First-principles data

According to WC, Mg5Sr2Si3 in #99 has an average volume per atom of 23.6 Å³ per atom.

At the HSE12s level, Co2BeSi in #123 shows an average volume per atom of 9.1 Å³ per atom.

At the LAK level, Ru2Ta in #181 shows an average volume per atom of 15.9 Å³ per atom.

At the HSE level, Ga6AlPSb6 in Imm2 (-3% biaxial strain in the (001) plane) shows an average volume per atom of 26.6 Å³ per atom.

According to HSE, Cu4IrTi in #216 has an average volume per atom of 12.6 Å³ per atom.

According to WC, Sc2S in #186 has an average volume per atom of 20.1 Å³ per atom.

According to r²SCAN, Fe4C2AsSe in P-6m2 has an average volume per atom of 11.4 Å³ per atom.

According to PET-OMat-S+D3(BJ) (machine-learned potential), ordered CdSe0.25Te0.25S0.5 in #38 (ε_biax = -1.6% in the (100) plane) has an average volume per atom of 27.9 Å³ per atom.

According to r²SCAN, MgH12TeO9 in #146 has an average volume per atom of 8.8 Å³ per atom.

At the GGA-PBEsol level, FeTl3 in P42/mnm shows an average volume per atom of 23.3 Å³ per atom.

At the r²SCAN level, Cu2CaSi2 in #139 shows an average volume per atom of 16.1 Å³ per atom. As measured, Cu2CaSi2 (I4/mmm) has a volume of 16.32 Å³/atom (diffraction).

According to GGA-PBEsol, Sn5CdTe6 in C2/m (+2% uniaxial strain along [010]) has an average volume per atom of 30.4 Å³ per atom.

According to GGA-PBEsol, AlGa4InN6 in #143 (uniaxially strained by -1% along [0001]) has an average volume per atom of 11.7 Å³ per atom.

At the PET-OMat-S (machine-learned potential) level, ordered TaSi0.5Ge0.5 in #26 shows an average volume per atom of 16.1 Å³ per atom.

According to GGA-PBEsol, SrGeS3 in #221 has an average volume per atom of 21.4 Å³ per atom.

At the HSE level, InSbF6 in #12 (uniaxially strained by +3% along [100]) shows an average volume per atom of 19.4 Å³ per atom.

According to HSE, CuPtSr2 in #194 (ε_biax = -3% in the (0001) plane) has an average volume per atom of 31.4 Å³ per atom.

At the r²SCAN level, RhAlH6 in #166 shows an average volume per atom of 6.7 Å³ per atom.

At the SevenNet-0 (machine-learned potential) level, B5P2BiSb2 in #160 shows an average volume per atom of 16.1 Å³ per atom.

According to WC, SrMg2La in Fm-3m has an average volume per atom of 32.4 Å³ per atom.

According to HSE, Al3PtCu2 in #123 has an average volume per atom of 13.8 Å³ per atom.

At the LDA level, tetragonal Cr2B (at a pressure of 4.5 GPa) shows an average volume per atom of 8.8 Å³ per atom. Experiment gives Cr2B (I4/mcm) at ambient pressure a volume of 9.67 Å³/atom (diffraction).

At the GGA-PBEsol level, Ti3V2ZrGe2Si in #38 shows an average volume per atom of 15.6 Å³ per atom.

At the GGA-PBEsol level, Zn4Pb3S7 in #8 shows an average volume per atom of 24.3 Å³ per atom.

At the r²SCAN level, Mo3Rh4Ir in Cmm2 shows an average volume per atom of 14.5 Å³ per atom.

According to GGA-PBEsol, IrCoNi2Al4 in Fmmm has an average volume per atom of 12.1 Å³ per atom.

According to r2SCAN+D3(BJ), SbCl5 in #194 (at a pressure of 1.5 GPa) has an average volume per atom of 28.0 Å³ per atom. As measured, SbCl5 (P63/mmc) at ambient pressure has a volume of 31.50 Å³/atom (diffraction).

According to rev-vdW-DF2, SrNa4Te2F2 in #123 (at a pressure of 4 GPa) has an average volume per atom of 23.9 Å³ per atom.

According to GGA-PBEsol, IrSr2 in #12 has an average volume per atom of 30.5 Å³ per atom.

According to PET-OMat-S (machine-learned potential), ordered CdS0.2Se0.2Te0.6 in #8 (ε_biax = +4.5% in the (001) plane) has an average volume per atom of 33.6 Å³ per atom.

At the GFN1-xTB (tight binding) level, In3BP4 in Amm2 shows an average volume per atom of 22.7 Å³ per atom.

According to r²SCAN, SnIn4Se8 in #160 (uniaxially strained by +3% along [1-100]) has an average volume per atom of 27.7 Å³ per atom.